DFT results

We ran LDA on a substitutional calcium impurity at the magnesium site (Ca_Mg) (4-fold site) in Mg3Nb6O11 (P-3m1) (1 in every 6 substituted) (remark: doubtful: it includes the strain energy of another functional's geometry) and found that its substitution energy is -0.46 eV.

When a neutral germanium vacancy (V_Ge) (site 5 of 13) in SnGe13 (Cm) (42-atom cell, Ge-rich growth conditions) is calculated with PET-OMat-S (machine-learned potential), the formation energy is 2.41 eV.

When KCrSeTe (R3m) is calculated with LDA, the net magnetic moment is 0.75 μB/atom.

When YAgS2 (C2) is calculated with PBEsol, the mean electron effective mass is 0.45 m_e.

When Ti6AlPb (P-3m1) is calculated with PBEsol, the calculated band gap is 0.00 eV.

Measurements on bulk PbS0.5Se0.5 (alloy, Fm-3m) find a band gap of 0.33 eV (300 K). When a (101) slab of Pb2SSe (I4_1/amd) (thickness t = 10.7 Å) is calculated with HSEsol, the calculated band gap is 1.53 eV.

As measured, AgInTe2 (I-42d) has a volume of 33.02 Å³/atom (diffraction). When silver indium ditelluride (AgInTe2) (Pna2_1) is calculated with HSE06, the volume is 34.3 Å³/atom.

We ran r2SCAN on a neutral iron vacancy (V_Fe) (next to 8 Fe, 2 Ge and 2 Si) in Fe6GeSi (P4/mmm) (32-atom host supercell) and found that its mean outward shift of the defect site's first shell of neighbours is -0.030 Å and its largest shift of a host atom is 0.059 Å.

We ran HSE06 on P substituting for O (site 2 of 3) in Al4CO4 (Cmc21) (1 in 16) (remark: doubtful: the run may have ended in a false, metastable or unconverged electronic or spin state) and found that its calculated widest gap near the Fermi level is 1.204 eV, its net spin moment of the cell is 0.000 μB and its largest spin moment on one atom is 0.000 μB.

We ran r2SCAN on Ga substituting for Al (next to 8 Al, 2 Sc and 2 Ti) in ScTiAl6 (P4/mmm) (1 in 24) and found that its density of states within about 0.4 eV of the Fermi level is 0.388 states/eV per atom.

When a freestanding sheet of UNI (P4/nmm) (2 ML) is calculated with MS1, the largest spin moment on one atom is 1.987 μB.

When LiCu2AgO4 (Pmm2) is calculated with r2SCAN, the formation energy is -0.79 eV/atom.

We ran optB88-vdW on a substitutional bismuth impurity at the tin site (Bi_Sn) (next to 1 Ge and 3 Sn) in Sn5Ge2Si5 (Pm) (1 in every 10 substituted) (remark: doubtful: it includes the strain energy of another functional's geometry) and found that its substitution energy is 0.68 eV.

We ran SCAN+rVV10 on a (001) slab of Zn2ZrF8 (C2/m) (thickness t = 8.5 Å) and found that its electron affinity is 3.22 eV.

We ran r2SCAN+rVV10 on a neutral tellurium vacancy (V_Te) (site 3 of 5) in HfPd4Te5Se5 (P3m1) (45-atom host supercell) and found that its density of states within about 0.4 eV of the Fermi level is 0.396 states/eV per atom.

We ran PBEsol on a neutral Co vacancy in CoAuIn3 (P3m1) (30-atom cell) (remark: doubtful: the average over energy may be far from the value at the Fermi level itself, and can even change the other way) and found that its density of states within about 0.4 eV of the Fermi level is 0.401 states/eV per atom.

When a Re-on-Sn substitution in Sn6SiO8 (I-4m2, #119) (site fraction 1/12) is calculated with r2SCAN (remark: doubtful: two programs disagree under PBEsol), the mean distance from the doped site to its 2 nearest neighbours is 1.913 Å.

We ran BEEF-vdW on a (001) slab of Tl2HgBr4 (C2/m) (thickness t = 22.2 Å) and found that its ionization energy is 6.06 eV.

We ran SevenNet-0 (machine-learned potential) on Nb4Co3IrPb4 (P-43m) and found that its formation energy is 0.11 eV/atom.

We ran PET-OMat-S (machine-learned potential) on a (001) slab of CrPd2Au6 (C2/m) (thickness t = 18.2 Å) (remark: not the ground state) and found that its surface energy is 1.05 J/m2.

When PtSnTe (Pca21) is calculated with r2SCAN, the volume is 23.4 Å³/atom.

We ran r2SCAN on a neutral platinum vacancy (V_Pt) (site 1 of 2) in Nb5Pt4Cu (P4/mmm) (relative to the pure elements, supercell of 40 atoms) and found that its formation energy is 3.54 eV.

We ran HSE06 on the (10-10) surface of In3P2As (P63mc) (7.3 Å film) and found that its calculated smallest direct gap is 1.708 eV.

We ran EAM (force field) on Co8Au (I4/mmm) and found that its bulk modulus is 174 GPa.

We ran r2SCAN+D3(BJ) on a freestanding sheet of Ac2SiBr2 (P-3m1) (2 ML) and found that its electron affinity is 4.05 eV.

We ran DD-RSH-CAM on spinel ZnGa2O4 (Fd-3m) and found that its calculated widest gap near the Fermi level is 6.016 eV and its calculated gap between filled and empty levels is 6.016 eV.

We ran HSE06 on CdIn2SiAs4 (I-42m) and found that its calculated band gap is 0.99 eV.

When the (100) surface of Pd3AuIn (Cmcm) (4.6 Å film) is calculated with r2SCAN, the surface energy is 1.28 J/m2.

We ran r2SCAN on the (110) surface of Sr4Mg3Al (P4/mmm) (8.6 Å film) and found that its calculated band gap is 0.00 eV.

We ran PET-MAD-S 1.6 (machine-learned potential) on Al2AsSb (Pmc21) and found that its formation energy is -0.40 eV/atom.

We ran HSE06 on Zr4MoGa3 (I4/mcm) and found that its volume is 18.7 Å³/atom.

When ScCuGa2 (Cmcm) is calculated with HSE06 (remark: doubtful: it includes the strain energy of another functional's geometry), the formation energy is -0.52 eV/atom.